Computed values

crystal, symmetry, case, functional, remark, result, expt.
tetragonal Pb₂ZrTiO₆, "I4mm, no. 107", "biaxial ε_∥ = -2.4%, (001) plane", r2SCAN, doubtful, lattice parameter c 8.879 angstrom; minimum first-shell coordination distance d_min of Zr 1.919 angstrom; maximum first-shell Zr–neighbour separation r_max 2.693 angstrom; relative change in the (001) interplanar spacing 6.148 %, -
TiSiO4, F-43m, on the lattice of HfSiO4, PBEsol, -, static relative permittivity 5.7, "Ti0.5Si0.5O2 (alloy): static permittivity 23 (sol-gel film calcined at 600 C, 0.5 kHz to 13 MHz, approximate)"
cubic Sr₂TiGeO₆, "Fm3̄m, no. 225", -, MACE-MPA-0 (machine-learned potential), without LO-TO splitting, highest optical phonon frequency at Γ 765 cm⁻¹, -
trigonal Al₃P₂As, "P3m1, no. 156", -, HSE06, -, theoretical band gap 2.10 eV, -
orthorhombic Hf₂Ni₃Si₄, "Cmce, no. 64", -, r2SCAN, -, mean atomic volume 13.2 Å^3/atom, -
tetragonal Mg₂Ni, "I4/mcm, no. 140", at 20 gigapascals, LAK, -, DOS within ~0.4 eV of E_F 0.337 states/eV per atom, -
rhombohedral BiGaSe₂Te, "R3m, no. 160", -, PBE+D3(BJ), -, formation energy -0.31 eV per atom, -
trigonal Ti₂SbAsTe₅, "P3m1, no. 156", -, PBE, doubtful: it includes the strain energy of another functional's geometry, formation energy -0.21 eV per atom, -
Ga2AlAsSb2, P3m1, -, LDA, doubtful, c44 31.37 GPa; Poisson's ratio (Hill) 0.268; estimated Vickers hardness (empirical correlation) 4.971 GPa; polycrystalline P-wave velocity 4.493 km/s; polycrystalline transverse sound velocity 2.531 km/s; Debye temperature Θ_D from the average sound velocity 282.6 K, -
tetragonal rutile SnO₂, -, -, PBE, -, mean atomic volume 12.6 Å^3/atom, volume 11.97 Å³/atom (diffraction)
B2NP, P-6m2, -, rev-vdW-DF2, -, c13 3.04 GPa; c33 34.37 GPa; c44 10.60 GPa, -
ScCu2InO4, C2/m, "-3% biaxial strain in the (001) plane, other dimensions held", LDA, -, theoretical band gap 1.43 eV, -
monoclinic LiNbP₃O₁₀H, "C2, no. 5", -, r2SCAN, doubtful, DOS within ~0.4 eV of E_F 0.446 states/eV per atom, -
rhombohedral MnFeTi₂O₆, "R3, no. 146", -, vdW-DF2, not the ground state; doubtful: it includes the strain energy of another functional's geometry, formation energy -2.63 eV per atom, -
tetragonal Ni₃Cu₃Al₂, "P4̄m2, no. 115", "biaxial ε_∥ = -1.5%, (110) plane", r2SCAN, -, DOS within ~0.2 eV of E_F 0.321 states/eV per atom, -
hexagonal SrZrZn₆Ge₃, "P6̄, no. 174", -, BLYP, -, theoretical band gap 0.00 eV, -
rhombohedral ordered Mg₀.₅Zn₀.₅O, "R3m, no. 160", +2.4% [112̄0] uniaxial strain, PBE, -, a 3.259 angstrom; lattice parameter c 15.84 angstrom; mass per unit volume 4.087 g/cm^3; mean NN distance 1.993 angstrom; minimum first-shell coordination distance d_min of Zn 2.003 angstrom; maximum first-shell Zn–neighbour separation r_max 2.020 angstrom, -
La2YLuO6, Pm, -, HSE06@PBE, -, theoretical band gap 5.83 eV, -
monoclinic InGa₅P₃As₃, "Pm, no. 6", "ε = +3% along [001], all other strain components zero", PBE0@PBE, -, theoretical direct band gap 1.814 eV, -
trigonal AlBP₂, "P3m1, no. 156", -, PBE, -, mean atomic volume 16.1 Å^3/atom, -
hexagonal Nb₂Co₁₂P₇, "P6̄, no. 174", -, PBE, -, formation energy -0.66 eV per atom, -
cotunnite (PbCl₂), "Pnma, no. 62", "ε = +1.6% along [100], all other strain components zero", PBEsol, -, lowest zone-center optical phonon frequency (negative if imaginary) 22.00 cm⁻¹; ⟨ε_∞⟩ 5.110; direction-averaged n(0) 2.260, "unstrained PbCl2 (Pnma): electronic permittivity 4.5 (square of refractive index); unstrained PbCl2 (cotunnite, Pnma): refractive index 2.199 (at 589 nm)"
Au3Ag2In2Sn2, Imm2, "-2.25% biaxial strain in the (100) plane, other dimensions held", PBE, -, mean NN distance 2.780 angstrom; minimum first-shell coordination distance d_min of Au 2.768 angstrom; maximum first-shell Au–neighbour separation r_max 2.866 angstrom, -
monoclinic InNbO₂S₂, "P2₁, no. 4", "biaxial ε_∥ = -0.8%, (001) plane", PBEsol, -, maximum first-shell S–neighbour separation r_max 3.160 angstrom; relative change in the (001) interplanar spacing 0.430 %, -
trigonal ordered Cd₀.₅Zn₀.₅Te, "P3m1, no. 156", -, PET-OMAD-S+D3(BJ) (machine-learned potential), -, mean atomic volume 29.9 Å^3/atom, -
tetragonal Hg₂FI, "I4mm, no. 107", -, rev-vdW-DF2, -, mean atomic volume 30.3 Å^3/atom, -
cubic Sr₂NbAuO₆, "Fm3̄m, no. 225", -, PBE, -, DOS within ~0.2 eV of E_F 0.269 states/eV per atom, -
trigonal ordered CdS₀.₅Te₀.₅, "P3m1, no. 156", -, Stillinger-Weber (force field), -, c44 25.60 GPa; Poisson's ratio (Hill) 0.272; polycrystalline P-wave velocity 3.906 km/s; polycrystalline transverse sound velocity 2.186 km/s; Debye temperature Θ_D from the average sound velocity 235.4 K, -
monoclinic AgP₂, "P2₁/c, no. 14", -, PBEsol, -, mean atomic volume 18.3 Å^3/atom, volume 18.76 Å³/atom (diffraction)
tetragonal ordered Zn₀.₅Cd₀.₅O, "P4/mmm, no. 123", "biaxial ε_∥ = +2.4%, (100) plane", r2SCAN, without LO-TO splitting, highest optical phonon frequency at Γ 441 cm⁻¹, -
tetragonal Mg₃CrO₅, "P4/nmm, no. 129", -, r2SCAN, -, net magnetic moment μ 0.22 μ_B/atom, -
B2 TiCo, -, -, EAM (force field), -, mean atomic volume 14.2 Å^3/atom, -